First-principles data

cubic niobium(III) nitride, under 8 GPa by DFT-PBE => unit-cell parameter a 4.382 Å, ρ 8.438 g cm⁻³, mean distance to the closest neighbouring atom 2.191 Å, d_min(N–first shell) 2.191 Å, first-shell N bond distance (max.) 2.191 Å, relative volume change -2.426 % [observed: NbN (B1 (NaCl), Fm-3m) at ambient pressure: density 8.43 g/cm³; NbN (B1 (rock-salt), Fm-3m) at ambient pressure: a = 4.38 Å]
mercury dibromide (P4_2/nmc, tetragonal), -1% (001) biaxial strain by r2SCAN+D3(BJ) => unit-cell parameter a 4.148 Å, unit cell dimension c 11.48 Å, ρ 6.057 g cm⁻³, mean distance to the closest neighbouring atom 2.650 Å, d_min(Hg–first shell) 2.650 Å, first-shell Hg bond distance (max.) 2.650 Å [observed: unstrained HgBr2 (orthorhombic, Cmc21): density 6.11 g/cm³]
Li2CdSiO4 (C222_1, orthorhombic), uniaxial strain ε = +1% along [001] by DFT-PBE => unit-cell parameter a 7.466 Å, b-axis lattice constant 8.057 Å, unit cell dimension c 6.453 Å, ρ 3.737 g cm⁻³, mean distance to the closest neighbouring atom 1.803 Å, d_min(Cd–first shell) 2.170 Å
Ba2SrMn2O7 (I4/mmm) by PBE+U => unit-cell parameter a 3.974 Å, unit cell dimension c 20.98 Å
Mg3Ir (P6_3/mmc, hexagonal), +4.5% (0001) biaxial strain by DFT-PBEsol => unit-cell parameter a 4.745 Å, unit cell dimension c 8.066 Å, ρ 5.599 g cm⁻³, mean distance to the closest neighbouring atom 2.662 Å, d_min(Mg–first shell) 2.636 Å, first-shell Mg bond distance (max.) 3.075 Å [observed: unstrained Mg3Ir (P63/mmc): a = 4.549, c = 8.229 Å (diffraction)]
YCI, ultrathin sheet by DFT-PBEsol => unit-cell parameter a 3.835 Å, b-axis lattice constant 7.171 Å, mean distance to the closest neighbouring atom 2.238 Å, thickness excluding van der Waals radii 6.911 Å, d_min(C–first shell) 1.327 Å, first-shell C bond distance (max.) 1.327 Å
Li2GdLaSi3 (Cmcm, orthorhombic) by PBE+U => unit-cell parameter a 4.427 Å, b-axis lattice constant 18.58 Å, unit cell dimension c 6.741 Å
MnMg3SeTe3 (Amm2, orthorhombic), under 4 GPa by DFT-PBEsol => unit-cell parameter a 4.330 Å, b-axis lattice constant 8.604 Å, unit cell dimension c 12.10 Å, ρ 4.345 g cm⁻³, mean distance to the closest neighbouring atom 2.586 Å, mean bond length between the Mg site and its 4 nearest neighbours 2.665 Å